ordered Hg0.5Cd0.5Se(11-20) surface (P3m1) (6.6 Å slab) was studied in GGA-PBE, where its ionization potential equals 5.70 eV. Cs2AgGaCl6 (P-3m1) was studied in GGA-PBE, where its lowest optical phonon frequency at Γ (imaginary shown as negative) equals 35.23 1/cm, its average electronic part of the relative permittivity equals 2.865, its zero-frequency electronic refractive index (directional average) equals 1.693 and its Δn (ne − no) equals 0.068. A neutral tin-site vacancy (V_Sn) in ordered Sn0.25Si0.75 (Pmma) (32-site supercell) was studied in GGA-PBEsol (remark: doubtful), where its density of states within about 0.4 eV of the Fermi energy equals 0.154 states/eV per atom. Cd substituting for Ga (site 2 of 4) in Ga4N3P (P3m1) (1 in 16) was studied in r2SCAN+rVV10 (remark: doubtful: it includes the strain energy of another functional's geometry), where its substitution energy E_sub equals 1.08 eV. A substitutional indium impurity at the tin site (In_Sn) in SnGe4C (P3m1) (sublattice concentration 1/4) was studied in LDA, where its substitution energy E_sub equals -0.04 eV. Within rev-vdW-DF2, In substituting for Al in delafossite AgAlO2 (R-3m) (1 in 7) (remark: doubtful: it includes the strain energy of another functional's geometry) is found to have a substitution energy E_sub of 4.44 eV. MgPb2(11-20) surface (P-6m2) (3.5 Å slab) was studied in PBE+D3 (remark: doubtful: it includes the strain energy of another functional's geometry), where its γ_surf equals 0.57 J/m². As measured, GaAs (F-43m) has a volume of 22.59 Å³/atom (diffraction). Within optB88-vdW, zinc-blende GaAs (F-43m) is found to have a cell volume per atom of 24.2 Å^3/atom.